TiMo3C2N2 (space group P-3m1, #164), substitutional O impurity at the C site, 25% O-doped / DFT (r2SCAN) / near-Fermi-level density of states (DOS, window half-width ≈ 0.4 eV): 0.395 states/eV per atom
Sb2Se2Te (space group C2/m, #12) / PET-MAD-S 1.6+D3(BJ) (machine-learned potential) / volume: 28.8 A^3/atom [measured: Sb2Se2Te (R3m): volume = 28.79 Å³/atom (diffraction)]
CSi3 (space group R-3, #148) / GFN1-xTB (tight binding) (remark: doubtful: the cells may differ in a second way, such as a distortion that only some of them made, so their differences needn't come from the stated change) / volume: 14.6 A^3/atom
ε-Fe2N-type W2C, substitutional N impurity at the C site (site 1 of 2), 1 in every 9 substituted / PET-MAD-S 1.6 (machine-learned potential) / substitution energy: -0.34 eV
W2Mo2Se5Te3 (space group P3m1, #156), substitutional S impurity at the Se site (site 4 of 5), 1 in every 15 substituted / HSE06@PBE / calculated widest DOS gap near the Fermi level EF: 0.726 eV / calculated HOMO-LUMO gap: 0.726 eV
Na2MgCl4 (space group Pbam, #55), (100) surface plane, t_film = 6.9 Å / DFT (PBEsol) / mean nearest-neighbour (NN) spacing: 2.527 Å / separation of the film's two opposite outermost atomic planes: 6.218 Å / smallest interatomic separation: 2.391 Å
vacancy-ordered double perovskite Cs2PtBr6 (space group Fm-3m, #225), neutral Br vacancy defect, 36-atom supercell, referenced to the pure elements / DFT (r2SCAN) / ΔEf: 1.50 eV
TiRhCoAl (space group P4mm, #99), (110) surface plane, t_film = 8.5 Å / revPBE (remark: doubtful: it includes the strain energy of another functional's geometry) / E_surf: 1.58 J/m2
rock-salt BaSe (space group Fm-3m, #225) / r²SCAN+D3(BJ) / volume: 36.3 A^3/atom [measured: volume = 35.94 Å³/atom (diffraction)]
TiMoS3Te (space group P3m1, #156), neutral antisite Te on the Mo sublattice, simulation box of 24 atoms / PBE+D3(BJ) / near-Fermi-level density of states (DOS, window half-width ≈ 0.4 eV): 0.487 states/eV per atom / spin polarization near EF: 9.13 % / net magnetic moment of the simulation cell (spin only): 0.619 Bohr magnetons / maximum local spin moment: 0.125 Bohr magnetons
Sc2Ge2SeS4 (space group P3m1, #156) / DFT (LDA) (remark: doubtful: the cell and its end members may not have kept one structure) / formation energy referenced to the P-3m1 phases of Sc2Ge2Se5 and Sc2Ge2S5: 13.50 meV per atom
ScCdInO4 (space group R3m), (11-20) surface, 8.7 Å film / DFT (PBE) / electron affinity (EA): 4.05 eV
ε-Cu3Sn (space group Pmmn, #59), (100) surface plane, t_film = 6.4 Å / DFT (LDA) (remark: doubtful: it includes the strain energy of another functional's geometry) / E_surf: 1.27 J/m2
As2Se3 (space group C2/m), sheet, 2 layers / hybrid DFT (HSE06) / valence band maximum below the vacuum level: 5.51 eV
SrNi2As2 (space group I4/mmm), neutral As vacancy, under +3% of biaxial strain in the (001) plane (on the ordered crystal's own axes), 25-atom cell / DFT (PBE) / near-Fermi-level density of states (DOS, window half-width ≈ 0.4 eV): 0.575 states/eV per atom
wurtzite AlP (space group P63mc), (11-20) surface, 7.8 Å film / PBE+rVV10L / electron affinity (EA): 3.97 eV